DFT results

W3Nb3PtAg (Pmmm)
functional: r2SCAN meta-GGA
formation energy: 0.11 eV/atom

AlB4N5 (R3m), -1% biaxial strain in the (10-10) plane
functional: DFT (PBE)
CBM effective mass: 0.50 m₀

MoReS2Te2 (P3m1), +0.8% uniaxial deformation along [0001]
functional: PBE+D3(BJ)
a: 3.279 Å
length of lattice vector c: 12.98 Å
density: 8.265 g/cm^3
average distance from each atom to its closest neighbor: 2.506 Å
shortest Re–neighbor distance in the first coordination shell: 2.362 Å
maximum first-shell bond length around rhenium: 2.362 Å

ordered Mg0.75Hg0.25 (Pm-3m), at the lattice parameters of Mg3In
functional: r2SCAN meta-GGA
theoretical E_gap: 0.00 eV
observed: unstrained Mg0.75Hg0.25 (hP8 (Na3As), P63/mmc): band gap 0 eV (a metal, no gap)

sodium hydride (NaH) (Fm-3m), +1% biaxial strain parallel to (001)
functional: DFT (PBE)
static k value: 10.7

Ge4Si3 (R3m), (0001)-plane biaxial strain: -3.6%, cell clamped out of plane
functional: GFN1-xTB (tight binding)
theoretical E_gap: 0.00 eV

CuAlCl4 (Cmmm), at 6 GPa
functional: DFT (PBEsol)
a: 7.628 Å
cell length b: 8.170 Å
length of lattice vector c: 3.433 Å
density: 3.606 g/cm^3
average distance from each atom to its closest neighbor: 2.285 Å
average distance from the Al site to its 6 nearest neighbors: 2.301 Å

nitratine (sodium nitrate) (R-3c), +1.2% biaxial strain parallel to (0001)
functional: PET-OMAD-S (machine-learned potential)
strain-induced change in total energy: 0.693 meV per atom
average in-plane normal stress (+ tensile, − compressive): 0.724 GPa

rock-salt cesium iodide, -3% biaxial strain parallel to (001)
functional: GW (G0W0 from PBE)
theoretical minimum vertical band gap: 6.014 eV
observed: unstrained CsI (Pm-3m): band gap 6.2 eV

ordered Hf0.75Zr0.25S1.5Se0.5 (Pm)
functional: PBE+D3(BJ)
average volume per atom: 22.3 Å3/atom

InMg6Sn (P4/mmm)
functional: SevenNet-0 (machine-learned potential)
formation energy: -0.09 eV/atom

Ge2Ga2O5 (P-3m1)
functional: rVV10
theoretical E_gap: 0.68 eV

2H-aluminum phosphide
functional: PBE0@PBE
theoretical E_gap: 3.33 eV
observed: AlP (zincblende, F-43m): band gap 2.52 eV (300 K, indirect)

ε-cobalt monosilicide
functional: PET-OMAD-S (machine-learned potential)
lowest ω_opt(Γ) (< 0 if imaginary): 186.4 cm-1

BiCsF4 (R-3m), external pressure of 6 GPa
functional: DFT-LDA
average volume per atom: 17.0 Å3/atom

Zr2NCl (P-6m2), +2.4% biaxial strain in the (0001) plane
functional: MS2
DOS within ~0.2 eV of EF: 0.436 states/eV per atom
mean Fermi velocity ⟨vF⟩: 3.724 10⁵ m/s

GeN4Si2 (Pm), external pressure of 6 GPa
functional: DFT-LDA
CBM effective mass: 0.53 m₀

ordered Hf0.25Zr0.75Si0.5Ge0.5 (Pm)
functional: PET-MAD-S 1.6 (machine-learned potential)
remark: without LO-TO splitting
top zone-centre optical mode: 335 cm-1

AgNi (R-3m)
functional: MACE-MPA-0 (machine-learned potential)
elastic stiffness c44: 41.12 GPa
Voigt-Reuss-Hill Poisson ratio ν_VRH: 0.326
longitudinal wave speed cL in a polycrystal: 4.433 km/s
vt (polycrystal): 2.254 km/s
elastic Debye temperature θD: 308.2 K

polar orthorhombic zirconium dioxide, +1.2% uniaxial deformation along [001]
functional: DFT (PBEsol)
strain-induced change in total energy: 1.467 meV per atom
uniaxial stress (tension positive): 3.741 GPa

LuO8ScTa2 (P2), +0.75% uniaxial deformation along [001]
functional: DFT (PBE)
remark: doubtful
CBM effective mass: 2.06 m₀

CoMnP (P-62m), -0.75% uniaxial strain along [1-100]
functional: DFT (PBEsol)
avg. transverse strain εT: 0.228 %

AsOsTi (P31m)
functional: MACE-MPA-0 (machine-learned potential)
GH: 77.34 GPa
Hill-averaged Young's modulus: 206.4 GPa
Voigt-Reuss-Hill Poisson ratio ν_VRH: 0.335
longitudinal wave speed cL in a polycrystal: 5.246 km/s
vt (polycrystal): 2.615 km/s
elastic Debye temperature θD: 351.7 K

AlGa2N4Y (R3m)
functional: PET-MAD-S 1.6 (machine-learned potential)
bulk elastic modulus: 223 GPa

Al2B2N3Sb (P3m1)
functional: r2SCAN meta-GGA
theoretical E_gap: 0.00 eV

titanium diselenide (TiSe2), 2D sheet
functional: DFT-LDA
DOS within ~0.2 eV of EF: 0.318 states/eV per atom

ordered Hf0.5Ti0.5N (P4/mmm)
functional: r2SCAN+rVV10
DOS within ~0.2 eV of EF: 0.387 states/eV per atom
mean Fermi velocity ⟨vF⟩: 7.786 10⁵ m/s

ordered In1.5Al0.5O3 (R3), -1.2% biaxial strain parallel to (0001)
functional: DFT (PBEsol)
strain-induced change in total energy: 3.930 meV per atom
average in-plane normal stress (+ tensile, − compressive): -4.599 GPa

ordered Sc0.25In0.5Ga0.25N (P3m1)
functional: GW (G0W0 from PBEsol)
theoretical E_gap: 1.39 eV

bulk Janus 3R-MoSSe, -3% biaxial strain parallel to (0001)
functional: GFN1-xTB (tight binding)
remark: doubtful: it relaxed to a cell whose proportions differ from the given one's by over 8%; without LO-TO splitting
top zone-centre optical mode: 376 cm-1
observed: MoSSe (Janus 2H-type monolayer, P3m1): highest zone-centre phonon 441 cm⁻¹ (monolayer, 298 K, Raman)

AlAs6Ga5 (P3m1)
functional: HSE06 hybrid DFT
theoretical E_gap: 1.52 eV

Br2CsISn perovskite (P4/mmm), -1% uniaxial deformation along [110]
functional: DFT (PBE)
average volume per atom: 43.9 Å3/atom